Computed values

Formula; Space group; System; Method; Remark; Result; experiment
WTe2; -; sheet; RPBE; -; average in-plane Young's modulus Y2D 81.05 N/m; -
η-AuSn4; Ccce; -0.75% biaxial strain in the (001) plane; PBEsol; -; "lattice parameter a 6.500 Å; lattice parameter b 11.65 Å; c 6.485 Å; calculated density 9.091 g cm⁻³; mean NN distance 2.850 Å; minimum distance from Sn to its nearest neighbors 2.850 Å"; "AuSn4 (Ccce): a = 6.516 Å (298 K, Bond X-ray diffractometry, on the paper's own axes); unstrained AuSn4 (η, PtSn4 type, Aea2): density = 9.2 g/cm³"
erbium niobium indium carbide (ErNbInC); P63mc; -; SevenNet-0 (machine-learned potential); -; formation energy -0.49 eV per atom; -
beta-O3Te; -; -; GW (G₀W₀@PBEsol); -; calculated bandgap energy 2.43 eV; band gap = 3.25 eV (VF3-type rhombohedral (phase I, beta-O3Te), powder)
6H-CSi; -; initial space group P63mc, form 2; RPBE; doubtful: it includes the strain energy of another functional's geometry; energy relative to the P63mc (form 1) phase -0.22 meV per atom; -
lithium vanadium oxide (Li8VO6); R-3; 2.5 GPa; r2SCAN; -; "average DOS within approximately ±0.4 eV of the Fermi level 0.191 states/eV per atom; spin polarization near EF 100 %; max. atomic spin moment ms 1.003 Bohr magnetons"; -
CHf2Te2; I4/mmm; -; PBE; doubtful; average DOS within approximately ±0.2 eV of the Fermi level 0.211 states/eV per atom; -
SSe3V2; P3m1; -; LDA; doubtful: it includes the strain energy of another functional's geometry; formation energy -0.81 eV per atom; -
Pb2SiC; Pmm2; -1.2% uniaxial strain along [001]; rev-vdW-DF2; -; "average DOS within approximately ±0.2 eV of the Fermi level 0.350 states/eV per atom; average band velocity magnitude at EF 8.573 10⁵ m/s; uniaxial stress σ (positive in tension) -0.332 GPa"; -
Pb3S2Se; I4/mmm; (001) in-plane biaxial strain of -1%; PBEsol; without LO-TO splitting; highest phonon wavenumber at q = 0 (without LO–TO splitting) 179 cm⁻¹; -
indium gallium phosphide (In2Ga3P5); R3m; -; PET-OMat-S (machine-learned potential); -; lowest ω_opt(Γ) (< 0 if imaginary) 44.02 cm⁻¹; -
lead bismuth tantalum oxide (Pb2BiTaO6); Fm-3m; -; SevenNet-l3i5 (machine-learned potential); without LO-TO splitting; highest phonon wavenumber at q = 0 (without LO–TO splitting) 785 cm⁻¹; -
scandium gallium aluminum nitride (ScGaAl2N4); P3m1; -; PBE; -; "lowest ω_opt(Γ) (< 0 if imaginary) 97.17 cm⁻¹; mean clamped-ion dielectric constant 5.617; directionally averaged long-wavelength refractive index 2.370; optical birefringence (extraordinary minus ordinary) -0.009"; -
C2HfSi; R3m; -; RPBE; -; calculated min. direct gap 1.337 eV; -
AlInSe2Te; Cm; -; PBE+D3(BJ); -; "lattice parameter a 6.826 Å; lattice parameter b 3.874 Å; c 9.629 Å; calculated density 5.573 g cm⁻³; mean NN distance 2.619 Å; conventional-cell β 90.29 °"; -
gamma-CuI; F-43m; relaxed from the Pc structure; r²SCAN+D3(BJ); doubtful: it includes the strain energy of another functional's geometry; energy relative to zinc blende 0.19 meV per atom; -